marcasite-type OsAs$_{2}$, Sb$_\text{As}$ defect, on 1 of 16 sublattice sites
functional: LDA
theoretical widest DOS gap near the Fermi level E$_{F}$: 0.483 eV
theoretical HOMO-LUMO gap: 0.483 eV
observed: undoped OsAs2 (Pnnm): optical gap 0.9 eV (298 K, diffuse reflectance)

defect chalcopyrite cadmium aluminum selenide (I$\bar{4}$)
functional: HSE06@PBE
theoretical widest DOS gap near the Fermi level E$_{F}$: 3.022 eV
theoretical HOMO-LUMO gap: 3.022 eV
observed: band gap 3.08 eV (13 K, optical energy gap)

InGa2Al3As6 (P1), neutral In-on-Al antisite (site 3 of 3), 24-atom cell
functional: HSE06
theoretical widest DOS gap near the Fermi level E$_{F}$: 1.401 eV
theoretical HOMO-LUMO gap: 1.401 eV

rhenium nitride tetrachloride (I4), Cl$_\text{N}$ (q = 0) defect, 24-atom supercell
functional: PBE0
remark: doubtful: the moment doesn't fit the electron count, so bands are partly filled on this k-mesh
theoretical widest DOS gap near the Fermi level E$_{F}$: 0.220 eV
theoretical HOMO-LUMO gap: 0.000 eV
cell spin magnetic moment: 1.5 μB
maximum atom-resolved spin moment: 0.744 μB

SnPtS4 (P3m1), neutral S-on-Pt antisite, 24-atom cell
functional: HSE06@PBE
remark: doubtful: the step to a band edge, which was taken from another method's bands, may not hold here
theoretical widest DOS gap near the Fermi level E$_{F}$: 0.695 eV
theoretical HOMO-LUMO gap: 0.695 eV

3C-aluminium nitride, v$_\text{Al}$ (q = 0) defect, 54-atom supercell
functional: HSE06@PBE
theoretical widest DOS gap near the Fermi level E$_{F}$: 1.954 eV
theoretical HOMO-LUMO gap: 0.574 eV
cell spin magnetic moment: 2.999 μB
maximum atom-resolved spin moment: 0.225 μB
observed: undoped AlN (zinc blende, F-43m): band gap 5.34 eV (indirect)

carborundum (R$\bar{3}$m)
functional: PBEsol
theoretical widest DOS gap near the Fermi level E$_{F}$: 0.307 eV
theoretical HOMO-LUMO gap: 0.307 eV
observed: SiC (α (hexagonal), P63mc): band gap 3.0 eV

wurtzite aluminium arsenide (P6$_{3}$mc), Zn$_\text{Al}$ defect, Zn doping level: 5.56%
functional: LDA
theoretical widest DOS gap near the Fermi level E$_{F}$: 1.599 eV
theoretical HOMO-LUMO gap: 0.000 eV
observed: undoped AlAs (cubic, F-43m): band gap 2.16 eV (indirect)

GaAlAs$_{2}$ (P3m1), v$_\text{Al}$ (q = 0) defect (site 1 of 2), biaxial ε$_{∥}$ = +2.4% on (0001), 32 atoms/cell
functional: HSE06
theoretical widest DOS gap near the Fermi level E$_{F}$: 0.768 eV
theoretical HOMO-LUMO gap: 0.000 eV

aluminium antimonide
functional: LAK
theoretical widest DOS gap near the Fermi level E$_{F}$: 1.660 eV
theoretical HOMO-LUMO gap: 1.660 eV
observed: band gap 1.63 eV (zincblende)

NaLiAl2O4 (C2/m), Ag substituting for Na, 1 in 4
functional: HSE06@PBE
theoretical widest DOS gap near the Fermi level E$_{F}$: 5.091 eV
theoretical HOMO-LUMO gap: 5.091 eV

SnSi$_{2}$C$_{3}$ (Imm2), C$_\text{Si}$ (q = 0) defect, 30-atom supercell
functional: HSEsol
theoretical widest DOS gap near the Fermi level E$_{F}$: 1.738 eV
theoretical HOMO-LUMO gap: 1.738 eV

zinc aluminate spinel (Fd$\bar{3}$m)
functional: LAK
theoretical widest DOS gap near the Fermi level E$_{F}$: 4.964 eV
theoretical HOMO-LUMO gap: 4.964 eV

Zn$_{3}$SSe$_{2}$ (P3m1)
functional: revPBE+D3(BJ)
theoretical widest DOS gap near the Fermi level E$_{F}$: 1.320 eV
theoretical HOMO-LUMO gap: 1.320 eV

caesium selenide (Pnma)
functional: HSE06
theoretical widest DOS gap near the Fermi level E$_{F}$: 2.951 eV
theoretical HOMO-LUMO gap: 2.951 eV

Sb6SeTe8 (P1), neutral Sb vacancy (site 6 of 6), 30-atom cell
functional: HSE06
theoretical widest DOS gap near the Fermi level E$_{F}$: 0.599 eV
theoretical HOMO-LUMO gap: 0.000 eV